Li3Ni2SbO6 (C2/m)
functional: DFT (LDA)
mean atomic volume: 8.9 Å^3/atom
experiment: volume = 9.40 Å³/atom (298 K, diffraction)

antifluorite Mg2Pb, uniaxial [001] strain of +3%
functional: EAM (force field)
mean atomic volume: 30.5 Å^3/atom
experiment: unstrained Mg2Pb (Fm-3m): volume = 26.62 Å³/atom (diffraction)

RhCu (Cmmm), under 6 GPa
functional: DFT-PBE
mean atomic volume: 13.0 Å^3/atom

CsCl-type TlBr (Pm-3m)
functional: WC
mean atomic volume: 29.5 Å^3/atom
experiment: volume = 31.52 Å³/atom (diffraction)

BaPd2SbBi (Pmm2), (001) plane strained biaxially by -2.4%
functional: SevenNet-0 (machine-learned potential)
mean atomic volume: 25.8 Å^3/atom

Sn2SSe (P3m1)
functional: SevenNet-0 (machine-learned potential)
mean atomic volume: 28.8 Å^3/atom

In2Ga2SSe3 (P3m1), uniaxial [11-20] strain of -3%
functional: PBEsol+D3
mean atomic volume: 25.3 Å^3/atom

Al7PAs6 (R3m), uniaxial [0001] strain of +1.2%
functional: DFT-PBE
mean atomic volume: 23.3 Å^3/atom

Ca2AlAsO6 (Fm-3m), under 6 GPa
functional: DFT-PBEsol
mean atomic volume: 9.8 Å^3/atom

Hg2SSe (P3m1), (0001) plane strained biaxially by -1%
functional: Stillinger-Weber (force field)
mean atomic volume: 26.3 Å^3/atom

GeSiC2 (P-6m2), +1.5% biaxial strain in the (0001) plane
functional: PBE+D3(BJ)
mean atomic volume: 14.9 Å^3/atom

In2GaAl3N6 (Cm), -1.2% biaxial strain in the (001) plane
functional: DFT-PBE
mean atomic volume: 12.3 Å^3/atom

KLaHf2O6 (Fm-3m), at 9 GPa
functional: r2SCAN+D3(BJ)
mean atomic volume: 13.2 Å^3/atom

Ba2YPaO6 (Fm-3m), under 10 GPa
functional: DFT-r2SCAN
mean atomic volume: 15.9 Å^3/atom

L12 Pd3Au, (110) plane strained biaxially by -2%
functional: DFT-PBEsol
mean atomic volume: 14.9 Å^3/atom

NiAuSn8 (C222), (001) plane strained biaxially by +2%
functional: DFT (LDA)
mean atomic volume: 23.4 Å^3/atom

La4BiSb3 (Pm-3m), uniaxial [001] strain of -2.25%
functional: DFT-r2SCAN
mean atomic volume: 35.1 Å^3/atom

Pt2Pd2GeSi3 (Pm), +1.5% uniaxial strain along [001]
functional: DFT-PBEsol
mean atomic volume: 15.1 Å^3/atom

theta-Al2O3, uniaxial [010] strain of -0.5%
functional: DFT-PBEsol
mean atomic volume: 9.4 Å^3/atom
experiment: unstrained Al2O3 (C2/m): volume = 9.37 Å³/atom (diffraction)

Mg2AsI (R3m)
functional: DFT-PBEsol
mean atomic volume: 31.2 Å^3/atom

In3GaSe3S (P3m1), (0001) plane strained biaxially by -1.5%
functional: r2SCAN+rVV10
mean atomic volume: 26.9 Å^3/atom

Mo3VS7Se (Cm)
functional: PBE+D3(BJ)
mean atomic volume: 17.3 Å^3/atom

rhombohedral Al4C3, uniaxial [0001] strain of +1%
functional: DFT-PBEsol
mean atomic volume: 11.6 Å^3/atom
experiment: unstrained Al4C3 (R-3m): volume = 11.42 Å³/atom (diffraction)

LiOsCa2O6 (Fm-3m)
functional: PET-OMAD-S (machine-learned potential)
mean atomic volume: 11.0 Å^3/atom

CuBiCl4 (C2/m)
functional: PBE+D4
mean atomic volume: 25.5 Å^3/atom

CdHgS2 (Pmn21)
functional: Stillinger-Weber (force field)
mean atomic volume: 25.0 Å^3/atom

Cu4AlSi (P-6m2)
functional: DFT-PBE
mean atomic volume: 12.8 Å^3/atom

SnAs2S2Te2 (I-4m2)
functional: PET-MAD-S 1.6 (machine-learned potential)
mean atomic volume: 25.3 Å^3/atom

cubic CdTe
functional: SCAN
mean atomic volume: 34.5 Å^3/atom
experiment: volume = 34.01 Å³/atom (diffraction)

CaAu3 (I4/mmm)
functional: DFT-r2SCAN
mean atomic volume: 19.8 Å^3/atom

GeSc2Se2Te2 (Imm2)
functional: PET-OMAD-S (machine-learned potential)
mean atomic volume: 25.4 Å^3/atom

MoCu5 (R-3c)
functional: EAM (force field)
mean atomic volume: 12.8 Å^3/atom